DFT results

Formula, Symmetry, observed, Method, Compression modulus [GPa]
layered perovskite Rb2MnF4, -, -, r2SCAN+U+rVV10, 49
CaV4O6, P2_1/m, -, r2SCAN+U, 175
Ti2AlGe3, Amm2, -, DFT-r2SCAN, 120
K3BaPt8, R3m, -, DFT-r2SCAN, 116
AgGa3P2Te2, P-4m2, -, r2SCAN+rVV10, 66
MgZrBi, P4/nmm, -, DFT-PBEsol, 67
Mo13Cr3, Amm2, -, DFT-r2SCAN, 228
Y6Te5S, C2/m, -, DFT-r2SCAN, 62
SeOF2, P2_1, -, r2SCAN+rVV10, 21
Ti3CN2, Immm, -, DFT-r2SCAN, 286
Cu16Mg8RhGe7Te32, I-42m, -, r2SCAN+rVV10, 53
Rb2PdSe2, Immm, -, DFT-r2SCAN, 30
Sc10Ge3Sb3, P-62m, -, r2SCAN+rVV10, 87
V2Cr2C3, Cmcm, -, DFT-r2SCAN, 249
ZrP2O6F2, P-3m1, -, r2SCAN+D4, 38
CdGa6Te10, C2, -, r2SCAN+rVV10, 32
MnZn, Fd-3m, -, DFT-r2SCAN, 92
Ca8Y7Bi8AlSe32, Cm, -, DFT-r2SCAN, 38
Na2Ag5Zn5, Pmmm, -, DFT-r2SCAN, 66
RbTlZrSe3, P2_1/m, -, r2SCAN+rVV10, 28
Co4Al3Si, Im-3m, -, DFT-r2SCAN, 200
Mg2Co3O8, R-3m, -, DFT-r2SCAN, 168
La5PS4, I4/mmm, -, r2SCAN+rVV10, 86
LiMgRhGa, F-43m, -, DFT-r2SCAN, 99
Mg2Pd5Te, Pbam, -, DFT-r2SCAN, 125
Ti2PtAl3, Cmmm, -, DFT-r2SCAN, 144
Nb7Si8O28(AsO4), Fmm2, -, DFT-r2SCAN, 200
Sr7HfN6, Pbcn, -, DFT-r2SCAN, 54
CuPtSbS2, Cmc2_1, -, r2SCAN+rVV10, 110
Ca16CrSi7O32, P1, -, DFT-r2SCAN, 108
LaAsTe, Pnma, -, r2SCAN+rVV10, 64
wolframite-type MgWO4, P2/c, "bulk modulus = 144 GPa (single crystal, high-pressure single-crystal diffraction of Macavei and Schulz)", DFT-r2SCAN, 150